First-principles data

Within LDA, a (11-20) film of HfZrBiSb (about 10 Å thick, with Pb for the outermost Bi) is found to have a work function of 4.22 eV.
Mg3CdTa4Cu16 [P-43m] was studied in PBEsol, where its density of states within about 0.4 eV of the Fermi level equals 0.668 states/eV per atom and its energy of mixing from MgTaCu4 and CdTaCu4 in the F-43m structure equals -2.717 meV/atom.
Substitutional Pt on the Ni site in TiNiP [Pnma] (1 in 8) was studied in SOGGA11 (remark: doubtful: it includes the strain energy of another functional's geometry), where its substitution energy equals 0.05 eV.
Substitutional vanadium on the Ta site (next to 2 Mo, 2 Ta and 4 W) in Ta3W3Mo2 [Amm2] (1 in 12) was studied in r2SCAN+SOC (remark: doubtful: it includes the strain energy of another functional's geometry), where its substitution energy equals 0.14 eV.
A sheet of Pt3NiO8 [R-3m] (2 layers) was studied in HISS, where its calculated smallest direct gap equals 2.646 eV and its hole mass (harmonic mean over directions) equals 2.684 m_e.
The (100) surface plane of Ca2Ag [I4/mmm] (7.3 Å film) was studied in HISS, where its work function equals 2.96 eV.
In substituting for Cu in CuBS2 [I-42d] (1 in 10) was studied in r²SCAN, where its calculated widest gap near the Fermi level equals 1.166 eV and its calculated gap between filled and empty levels equals 0.382 eV. Experimentally, undoped CuBS2 (I-42d) has a band gap of 3.61 eV (powder, UV-Vis diffuse reflectance).
Within r²SCAN, the (10-10) surface plane of thorium nitride fluoride [R-3m] (5.7 Å film) is found to have a mean distance to the nearest neighbour of 2.266 Å, a distance between the film's outermost nuclei of 6.893 Å and a shortest distance between two atoms of 2.048 Å.
Substitutional Sn on the Al site (site 5 of 8) in ordered AlP0.5As0.5 [P3m1] (1 in 32) was studied in LDA (remark: doubtful: the moment doesn't fit the electron count, so bands are partly filled on this k-mesh), where its net spin moment of the cell equals 0.556 μB and its largest spin moment on one atom equals 0.083 μB.
IrFe8 [I4/mmm] was studied in PBEsol+DMFT, where its largest lasting moment of a d shell in the paramagnet equals 0.788 μB, its largest instantaneous moment of a d shell equals 1.993 μB and its mass enhancement of the quasiparticles equals 2.010.
Within WC, the (110) surface of ZrCu2Zn [Fm-3m] (8.7 Å film) (remark: doubtful: it includes the strain energy of another functional's geometry) is found to have a surface energy of 2.18 J/m2.
Within HSE06, substitutional In on the Si site in Rh2CuSi [P4/mmm] (1 in 8) is found to have a density of states within about 0.4 eV of the Fermi level of 0.316 states/eV per atom.
Within r²SCAN, the (001) surface of Ta5Ru6Ni [Immm] (19.1 Å film) is found to have a density of states within about 0.2 eV of the Fermi level of 0.604 states/eV per atom.
The (110) surface of VSnO4 [I41md] (4.6 Å film) was studied in LDA, where its net magnetic moment equals 0.00 μB/atom.
Within optB88-vdW, the (11-20) surface of TiNbMo [P3m1] (11.2 Å film) (remark: doubtful: it includes the strain energy of another functional's geometry) is found to have a surface energy of 2.41 J/m2.
Within HSE06, YLu3Cu4C4 [I-42m] is found to have a volume of 15.3 Å³/atom.
FeBi2SnO6 [P2_1/c] was studied in PBEsol+U, where its largest spin moment on one atom equals 3.654 μB.
Within SG4, TaNiB [Cmcm] is found to have a volume of 10.9 Å³/atom.
Within PET-OMat-S (machine-learned potential), the (110) surface plane of MoRu2 [C2/m] (7.8 Å film) is found to have a surface energy of 2.84 J/m2.
Within LDA, the (010) surface plane of Y2ScIn3Se6 [C2/m] (18.0 Å film) (remark: doubtful: it includes the strain energy of another functional's geometry) is found to have a surface energy of 0.75 J/m2.
A neutral As-on-Nb antisite in BaNbAs [P4/nmm] (24-atom cell) was studied in r2SCAN+D3(BJ), where its density of states within about 0.4 eV of the Fermi level equals 0.469 states/eV per atom.
Within r²SCAN, Bi substituting for Ti in B11 TiAu [P4/nmm] (1 in 16) is found to have a density of states within about 0.4 eV of the Fermi level of 0.542 states/eV per atom.
A neutral Li interstitial in MgZn7S4Se4 [P3m1] (48-atom cell, from the pure elements) was studied in r²SCAN, where its formation energy equals 1.01 eV.
Within rVV10, the (100) surface of Ag3PSe4 [Pmn21] (11.8 Å film) is found to have an ionization energy of 5.28 eV.